Simulation summary

1. VPd₂ [No. 71], biaxially strained by -2% in the (010) plane: HSE06 volume per atom 13.8 A^3/atom; vs measured: unstrained VPd2 (Immm): volume = 14.18 Å³/atom (diffraction)
2. CaBi₂SiO₆ [No. 146]: LDA formation enthalpy -2.35 eV/atom
3. Rb2Ag2TiSe4 [C222]: PET-MAD-S 1.6 (machine-learned potential) volume per atom 29.1 A^3/atom
4. Mn2V2O7 [C2/c]: PET-OMat-S (machine-learned potential) (remark: without LO-TO splitting) maximum zone-center phonon frequency (no LO-TO splitting) 923 cm⁻¹
5. MnFePtNi [No. 47]: PBEsol ρ_calc 12.41 g/cm³, nearest-neighbor distance averaged over all atoms 2.581 angstrom, a-axis lattice constant 3.639 angstrom, cell parameter along the b axis 3.659 angstrom, unit cell dimension c 3.663 angstrom, average of the 12 shortest interatomic distances from the Fe site 2.584 angstrom
6. In2AlF6 [C2/m]: HSE06 calculated band-gap energy 0.00 eV
7. Ba2Bi2O5 [Ima2]: r2SCAN direction-averaged hole mass mh (harmonic mean) 0.325 m0, median energy of optical transitions 6.210 eV
8. PbSiP₂ [No. 122]: rSCAN volume per atom 22.6 A^3/atom
9. SnHfBr₆ [No. 12]: rev-vdW-DF2 shear modulus (VRH average) 9.59 GPa, aggregate Young's modulus Y (VRH) 24.53 GPa, Poisson's ratio (Hill) 0.278
10. C₈H₇BrO₂ [No. 2]: LDA calculated band-gap energy 2.27 eV
11. HgCd₄SSe₄ [No. 160]: Stillinger-Weber (force field) minimum optical phonon frequency ω_min at the Γ point (imaginary modes negative) 36.12 cm⁻¹
12. ScPd₆Sn₂ [No. 189]: PBEsol minimum optical phonon frequency ω_min at the Γ point (imaginary modes negative) 51.28 cm⁻¹
13. MgSnCl₆ [No. 149]: WC volume per atom 22.9 A^3/atom
14. Mo₂Re₂S₅TeSe₂ [No. 6], [100] axis strained by +1.5%, remaining dimensions unchanged: r2SCAN density of electronic states g(E) within roughly 0.4 eV on either side of the Fermi level 0.416 states/eV per atom
15. BaIrPb [P4/nmm], at 4 GPa: PBEsol volume per atom 26.2 A^3/atom
16. C₄H₄N₈ [No. 14], pressure: 1 GPa: rVV10 me* 1.55 m0